full-Heusler ScCo2Sn | MS1 | volume: 15.0 Å³ per atom [measured: volume = 14.81 Å³/atom (diffraction)]
GeSi3 (space group I-42d), -1.5% uniaxial strain along [100] | LC-ωPBE | calculated smallest direct gap: 5.225 eV | energy relative to the unstrained cell: 2.048 meV/atom | uniaxial stress, positive in tension: -2.159 GPa
Ru3Zn (space group P-6m2, no. 187), +2% biaxial strain in (10-10), no Poisson relaxation | r²SCAN | density of states within about 0.2 eV of the Fermi level: 0.579 states/eV per atom | mean Fermi velocity: 5.049 10⁵ m/s | energy relative to the unstrained cell: 19.34 meV/atom | mean in-plane stress, positive in tension: 10.77 GPa
SiSe2F5 (space group C2/m) | HSE06+D3(BJ) | formation energy: -2.23 eV per atom